DFT results

formula; space group; case; expt.; functional; V/N [Å³/atom]
ordered Ge0.25Si0.75; R3m, No. 160; -; -; MACE-MPA-0 (machine-learned potential); 21.1
GaTaO4; Cmc21; at 5 GPa; -; PBEsol; 12.0
cubic BN; -; -; volume 5.91 Å³/atom (diffraction); rev-vdW-DF2; 5.9
VW3; Cmmm, No. 65; -; -; r2SCAN; 15.3